Computed values

Formula  Space group  measured  Method  Energy of formation [eV/atom]
cooperite (platinum monosulfide)  -  formation enthalpy = -81.6 kJ/mol (cooperite)  HSEsol  -0.6
jamesonite FePb4Sb6S14  -  -  PBE0  -0.4
beta-ruthenium tetraphosphide  P-1, triclinic  -  r2SCAN+D3  -0.6
orthorhombic barium zinc oxysulfide  Cmcm, orthorhombic  -  LAK  -2.1
rock-salt SrO  Fm-3m  formation enthalpy = -589.9 kJ/mol, or -3.0572 eV/atom (298 K)  HSE06+D3  -3.0
Rh2Lu Laves phase  -  -  vdW-DF2  -0.8
rhombohedral sodium indate  R-3m, rhombohedral  -  DFT-PBEsol  -1.7
cubic Ir2Lu  Fd-3m, cubic  -  rVV10  -0.8
wurtzite ZnO  P63mc  formation enthalpy = -83.2 kcal/mol (wurtzite)  HSEsol  -1.6
corundum-type Nb2Mg4O9  -  formation enthalpy = -4424 kJ/mol (powder, DSC heat of reaction of MgO with Nb2O5)  r2SCAN+rVV10  -3.0
scheelite-type europium(II) tungstate  -  -  PBE0  -2.7
hexagonal Ga2Y  P6/mmm, hexagonal  formation enthalpy = -204 kJ/mol (give or take 0.024, by direct synthesis calorimetry)  MACE-MPA-0 (a learned potential that was trained on PBE), at its own relaxed structure and not DFT's  -0.7